First-principles data

At the GGA-PBE level, S (sulfur) (P4/mmm, No. 123) shows an a-axis lattice constant of 2.606 Å, a unit-cell parameter c of 2.538 Å, a theoretical density of 3.089 g/cm3, a ⟨d_NN⟩ of 2.538 Å and an average distance from S to its 6 nearest neighbors of 2.583 Å. Experiment gives S (rhombic α, Fddd) a density of 2.07 g/cm³ (293 K).
At the GGA-PBE level, MoCr2Ge6 (C222) shows an a-axis lattice constant of 4.764 Å, a cell length b of 8.220 Å, a unit-cell parameter c of 6.682 Å, a theoretical density of 8.068 g/cm3, a ⟨d_NN⟩ of 2.591 Å and a shortest interatomic distance of 2.572 Å.
At the GGA-PBEsol level, Ba2CaB2O6 (C2/m) shows an a-axis lattice constant of 9.676 Å, a cell length b of 5.435 Å, a unit-cell parameter c of 6.609 Å, a theoretical density of 4.762 g/cm3, a ⟨d_NN⟩ of 1.723 Å and a conventional unit-cell parameter β of 119.8 degrees. As measured, it has a = 9.636, b = 5.432, c = 6.635 Å (crystal structure determination by diffraction, on the paper's own axes).
According to GGA-PBE, HfZr2Ti3N6 (P3m1) has an a-axis lattice constant of 3.134 Å and a unit-cell parameter c of 15.26 Å.
According to r²SCAN, S_N (site 5 of 8) in SnGe4SiN8 (Pm, No. 6) (6.25% S doping) has an a-axis lattice constant of 8.266 Å, a cell length b of 3.159 Å, a unit-cell parameter c of 8.281 Å, an average distance from the dopant site to its 3 nearest neighbors of 2.323 Å and a volume change per atom of 5.059 %.
According to GGA-PBEsol, Pb substituting for Tl in Tl2CdGeTe4 (I-42m) (12.5% Pb) has an a-axis lattice constant of 8.263 Å, a unit-cell parameter c of 6.991 Å, an average distance from the dopant site to its 10 nearest neighbors of 3.475 Å and a volume change per atom of -1.482 %.
At the GGA-PBE level, PbMgSSe (Cm, No. 8) (with -1.6% equibiaxial strain applied parallel to (11-20)) shows an a-axis lattice constant of 6.878 Å, a cell length b of 4.093 Å and a unit-cell parameter c of 7.041 Å.
According to GGA-PBE, N substituting for O (site 2 of 4) in MgAl2O4 (R3m) (1 in 16) has an a-axis lattice constant of 5.752 Å, a unit-cell parameter c of 14.31 Å, an average distance from the dopant site to its 4 nearest neighbors of 1.992 Å and a volume change per atom of 0.971 %.
At the rev-vdW-DF2 level, BiSnSbTe4 (R3m, No. 160) shows an a-axis lattice constant of 4.406 Å, a unit-cell parameter c of 41.66 Å, a theoretical density of 6.828 g/cm3, a ⟨d_NN⟩ of 3.104 Å and an average interlayer spacing of 13.89 Å.
At the GGA-PBEsol level, a nanosheet of GeCrTe3 shows an a-axis lattice constant of 6.787 Å and a thickness d from the bottommost to the topmost atom of 3.390 Å.
According to r²SCAN, a nanosheet of In2TeSe has an a-axis lattice constant of 4.193 Å, a cell length b of 21.70 Å, a ⟨d_NN⟩ of 2.718 Å, a thickness d from the bottommost to the topmost atom of 5.705 Å and an average distance from In to its 4 nearest neighbors of 2.765 Å.
According to GGA-PBEsol, I_Se in Pb2SeTe (R-3m, No. 166) (substitution level 1/7) has an a-axis lattice constant of 4.473 Å, a unit-cell parameter c of 21.89 Å, an average distance from the dopant site to its 6 nearest neighbors of 3.346 Å and a volume change per atom of 1.922 %.
At the rev-vdW-DF2 level, Ti2Tl2AsPSe10 (Cm, No. 8) shows an a-axis lattice constant of 18.45 Å, a cell length b of 7.292 Å, a unit-cell parameter c of 6.618 Å, a theoretical density of 5.285 g/cm3, a ⟨d_NN⟩ of 2.452 Å and a conventional unit-cell parameter β of 98.83 degrees.
At the r²SCAN level, Al7P2As5 (R3m, No. 160) shows an a-axis lattice constant of 3.975 Å and a unit-cell parameter c of 68.12 Å.
According to GGA-PBEsol, Al_Sn in SnInAg2 (P4/mmm, No. 123) (12.5% Al doping) has an a-axis lattice constant of 4.356 Å, a unit-cell parameter c of 4.234 Å, an average distance from the dopant site to its 12 nearest neighbors of 2.958 Å and a volume change per atom of -1.327 %.
According to GGA-PBE, Cu_Ni in layered perovskite potassium tetrafluoronickelate(II) (substitution level 1/4) has an a-axis lattice constant of 4.105 Å, a unit-cell parameter c of 13.12 Å, an average distance from the dopant site to its 6 nearest neighbors of 2.063 Å and a volume change per atom of 1.081 %.